PET-MAD-S 1.6 (machine-learned potential) predicts that Hg₂MgN₄W [No. 121] has a B_0 of 108 GPa.

LDA+U predicts that NiPbF6 [R-3] has a largest local spin magnetic moment μ_spin of 1.806 Bohr magnetons.

HSE06+D3(BJ) gives MoReS₆Ti [No. 8] a DOS within ~0.2 eV of E_F of 0.116 states/eV per atom.

DFT-HSE06 predicts that CaCdMg₂O₄ [No. 65] has an E_mix (ref. CaMg₃O₄ and CaCd₃O₄, both Cmmm) of 92.99 meV atom⁻¹ and a hole effective mass m_h* harmonically averaged over directions of 0.892 m_0.

OFR2 gives Ti6Si2As [P-62m] a DOS within ~0.2 eV of E_F of 0.400 states/eV per atom.

PET-OMAD-S (machine-learned potential) predicts that Cd₃MgS₄ [No. 160] ((10-10) biaxial strain, ε_∥ = -4.5%, ε_⊥ = 0) has an E(ε) − E(0) of 43.46 meV atom⁻¹ and a direction-averaged in-plane stress σ_ip (positive for tension) of -6.992 GPa.

optB86b-vdW gives Co₄RhTa [No. 216] a DOS within ~0.2 eV of E_F of 1.656 states/eV per atom, a spin polarization around the Fermi energy of -62.80 % and a largest local spin magnetic moment μ_spin of 1.306 Bohr magnetons.

vdW-DF-cx gives GaIr₃ [No. 123] a min. optical phonon freq. at Γ (imag. as negative) of 87.81 cm⁻¹.

DFT-PBEsol gives AlAs₄In₃ [No. 6] (lattice parameters set to In₃AlSb₄ values) (remark: without LO-TO splitting) a maximum zone-center phonon frequency (no LO-TO splitting) of 247 cm⁻¹.

BLYP+D3(BJ) gives LiN₃ [No. 166] an electron effective mass of 1.68 m_0.

DFT-r2SCAN gives CCd₂Sc₂ [No. 166] a DOS within ~0.2 eV of E_F of 0.534 states/eV per atom, an unscreened plasma energy averaged over polarisation directions of 4.171 eV, an intraband plasma frequency ω_p (E ∥ ab) of 4.519 eV, an ω_p ∥ c of 3.368 eV, a ρ × λ (directional average) of 15.08 10⁻¹⁶ Ω m² and an in-plane ρλ product of 13.62 10⁻¹⁶ Ω m².

DFT-HSE06 gives BiCsHY [No. 156] a calculated E_gap of 2.48 eV.

DFT-r2SCAN gives AgCu₂Ta [No. 123] (remark: doubtful) a basal-plane ρ_e-ph at 300 K of 21.69 μΩ cm, a ρ_c (phonon-limited, 300 K) of 48.64 μΩ cm, an e-ph coupling constant of 0.718 and an electron mean free path λ (300 K) of 3.882 nm.

DFT (LDA) gives InAl2PAs2 [P3m1] (+1% uniaxial strain along [0001]) a calculated E_gap of 0.70 eV.

DFT-PBEsol predicts that KLi₂O₄V [No. 121] (remark: without LO-TO splitting) has a maximum zone-center phonon frequency (no LO-TO splitting) of 819 cm⁻¹.

DFT-r2SCAN gives B₄Ca₂Co₄NO [No. 65] (-1.2% strain applied along the [100] axis) a cell volume per atom of 10.2 A^3/atom.

MACE-MPA-0 (machine-learned potential) predicts that Al₃Au₂In [No. 115] has a min. optical phonon freq. at Γ (imag. as negative) of 63.66 cm⁻¹.

DFT-HSE06 gives AlGeLa₂ [No. 38] a calculated E_gap of 0.00 eV.

WC gives Cu4SnBi [F-43m] (remark: without LO-TO splitting) a maximum zone-center phonon frequency (no LO-TO splitting) of 235 cm⁻¹.

r2SCAN+SOC gives Ag2CuSbS4 [I-42m] a formation energy from the elements of -0.22 eV/atom.

PET-MAD-S 1.6 (machine-learned potential) gives AlO₃Si [No. 162] a min. optical phonon freq. at Γ (imag. as negative) of 271.0 cm⁻¹, a direction-averaged lattice contribution to the thermal conductivity at 300 K of 51.22 W m⁻¹ K⁻¹, an in-plane (⊥ c) lattice thermal conductivity at 300 K of 57.55 W m⁻¹ K⁻¹, a lattice thermal conductivity parallel to c (300 K) of 38.55 W m⁻¹ K⁻¹ and an isotropic average of the lattice thermal conductivity tensor at 300 K in the absence of isotopic disorder of 51.50 W m⁻¹ K⁻¹.

DFT-HSE06 gives SeZr₂ [No. 164] a min. optical phonon freq. at Γ (imag. as negative) of 136.7 cm⁻¹.

DFT-PBEsol predicts that CaO₆V₂ [No. 12] (+0.5% strain applied along the [001] axis) (remark: without LO-TO splitting) has a maximum zone-center phonon frequency (no LO-TO splitting) of 996 cm⁻¹. In the lab, unstrained CaO6V2 (C2/m) shows a highest zone-centre phonon of 958 cm⁻¹ (powder, Raman spectroscopy).

DFT-PBEsol gives Ba₂GeO₄ [No. 139] (+2% strain applied along the [001] axis) a min. optical phonon freq. at Γ (imag. as negative) of 100.1 cm⁻¹.